Computed values

LDA against the same mixture predicts that tetragonal Tc2AlSi2 (I4/mmm, #139) (compare: mixture) has a ΔE_LDA vs. competing-phase mixture of 1 meV/atom.
r2SCAN+D4 gives rhombohedral BiGaTe (R-3m, #166) an E_form of -0.2 eV atom⁻¹.
PBEsol with the coupling to phonons predicts that L12 MgAg3 has a Sommerfeld coefficient of 3.21 mJ/(mol K²).
hybrid DFT (HSE06) gives rhombohedral CsGeCl3 (R3m, #160) a theoretical electronic band gap of 3.1 eV.
hybrid DFT (HSE06) gives Ba2MgF6 (I4/mmm) a theoretical electronic band gap of 9.0 eV.
isotropic Eliashberg theory in r2SCAN gives rhombohedral ordered ScSe0.75S0.25 (R-3m, #166) a superconducting transition temperature from isotropic Eliashberg theory of 3.0 K.
a calculation of effective masses (r2SCAN on HSE06's structure, without spin-orbit coupling) gives CdGa2O4 spinel an averaged hole mass from the r2SCAN meta-GGA of 1.72 m0, a DOS effective mass of electrons mde of 0.24 m0, a smallest principal value of the conduction-band effective mass tensor of 0.24 m0, an electron effective mass in the heaviest direction of 0.24 m0, an energy separation to the next conduction band at the CBM of 4.33 eV and a density of states effective mass of holes mdh of 12.81 m0.
DFT (r2SCAN) gives NaBaP (P-62m) a theoretical EP at the smallest direct gap of 0.75 eV.
hybrid DFT (HSE06) gives CsCl2F7 (C2/m) a theoretical Eg (direct) of 4.82 eV, a ρ_calc of 2.33 g/cm3 and an energy above the lowest-energy combination of other phases of 21 meV/atom.
Boltzmann equation in PET-MAD, on a structure that the potential relaxed and DFT didn't, with Na's mass set to 39.1 gives orthorhombic NaGaSnO4 (Pmmn, #59) (temperature: 300, mass of: Na, mass: 39.1) an average κL at 300 K (MLIP, BTE, one element's mass modified) of 4.11 W m-1 K-1, a maximum directional κ_lat at T = 300 K from the phonon BTE with an ML potential and an artificial mass for one element of 5.98 W m-1 K-1, a lowest directional κL at 300 K from the phonon Boltzmann transport equation using a machine-learning interatomic potential, with one element's mass modified of 1.40 W m-1 K-1, a ratio of κph along the most conductive direction to that along the least conductive at 300 K with one element assigned a different mass (Boltzmann transport, ML force field) of 4.29, a mean lattice thermal conductivity κl at 300 K from Boltzmann transport using an ML potential, with all elements monoisotopic and one assigned a different mass of 4.14 W m-1 K-1 and an average phonon linewidth-to-frequency ratio at 300 K from the Boltzmann transport equation using a machine-learned potential with the mass of one element altered of 2.9 %.
DFT (r2SCAN) gives hexagonal YAlO3 (P6_3cm, #185) an E_form of -3.5 eV atom⁻¹. Measurements on YAlO3 (perovskite, Pnma) find a formation enthalpy of -1813.4 kJ/mol (298 K).
DFT (r2SCAN) gives cubic AgO (F-43m, #216) an rms group velocity of electrons at the Fermi energy of 3.46 10⁵ m/s.
r2SCAN+rVV10 gives monoclinic Li3LaI6 (C2/m, #12) a ρ_calc of 4.41 g/cm3, an energy above the lowest-energy combination of other phases of 39 meV/atom and a cohesive energy of 3.27 eV atom⁻¹.
r2SCAN+rVV10 gives BiPtNbO5 (Pm) a smallest principal value of the conduction-band effective mass tensor of 0.30 m0, an electron effective mass in the heaviest direction of 10.3 m0, a DOS effective mass of electrons mde of 1.83 m0, an energy separation to the next conduction band at the CBM of 0.14 eV, a smallest vertical gap to the next band up among states near the conduction band edge of 0.07 eV and a lowest hole effective mass in any crystal direction of 0.52 m0.
DFT (r2SCAN) gives orthorhombic CrSbS3 (Pnma, #62) a ρ_calc of 4.29 g/cm3, an energy above the lowest-energy combination of other phases of -19 meV/atom and a cohesive energy of 3.66 eV atom⁻¹.
DFT (r2SCAN) gives orthorhombic CaCuHg2In2 (Pmma, #51) a magnetization M of 0.0 μB per atom.
hybrid DFT (HSE06) gives monoclinic RbB2F7 (C2, #5) a theoretical electronic band gap of 10.3 eV.
DFT (r2SCAN) gives hexagonal KYI3 (P6_322, #182) a magnetization M of 0.0 μB per atom.
DFT (r2SCAN) predicts that vacancy-ordered double perovskite K2PdCl6 (Fm-3m) has a CBM effective mass of 0.72 m0.
r2SCAN+rVV10 gives monoclinic Sr2GaNbO6 (C2/m, #12) a V/N of 12 A^3/atom.
DFT (r2SCAN) gives cubic K2TaSbO6 (Fm-3m, #225) a theoretical electronic band gap of 3.4 eV.
r2SCAN+rVV10 predicts that SrInCl3 (Cmc21) has a V/N of 30 A^3/atom.
hybrid DFT (HSE06) predicts that Cs2PdI4 (P4/mmm) has a theoretical electronic band gap of 1.9 eV.
an independent-particle absorption spectrum (r2SCAN+rVV10, shifted to HSE06's gap) predicts that chalcopyrite CdGeP2 has a birefringence Δn at 589 nm of 0.026, a refractive index at 589 nm of 3.77 and a theoretical blueshift of the optical absorption onset from the electronic band gap of 0.20 eV. In experiments on it, the size of the birefringence is 0.0135 (at 2100 nm, optically positive, prism) and the refractive index is 3.15 (chalcopyrite, at 10600 nm).
DFT (r2SCAN) predicts that MgZnSi (P4/nmm) has an E_form of 0.0 eV atom⁻¹.
DFT (r2SCAN) predicts that monoclinic BaTi2O5 (C2, #5) has a V/N of 13 A^3/atom. Measurements on it find a volume of 12.70 Å³/atom (293 K, diffraction).
DFT (r2SCAN) predicts that LiBaSb (P-6m2) has an ε∞ (r2SCAN) of 8.51.
DFT (r2SCAN) gives trigonal CsNaAc2O4 (P3m1, #156) (remark: without LO-TO splitting) a top zone-centre optical mode of 410 cm^-1.
r2SCAN+rVV10 predicts that monoclinic RbCuCdI6 (P2, #3) has an E_form of -0.6 eV atom⁻¹.
r2SCAN, for the best-conducting or the mean polarisation gives tetragonal NiPt2Zn3Sn3 (I-4m2, #119) (remark: above a zero of ε1 at 2.67 eV that is too damped to count) a first plasmon energy Ep (best-conducting or mean polarisation) of 14.77 eV.
r2SCAN+rVV10 gives NaBaCeSbO6 (F-43m) a V/N of 15 A^3/atom.
r2SCAN+rVV10 predicts that rhombohedral Li2ZnGa (R-3m, #166) has a minimum ħω_p over polarizations of 7.03 eV, a planar-surface αs of 28 %, a localized surface plasmon resonance quality factor −ε1/ε2 at 555 nm of 0.29, a reflectance at 555 nm of 27 %, a luminous transmittance in daylight (10 nm film) of 77 % and a difference in reflectivity between polarization directions at a wavelength of 555 nm of 13 points.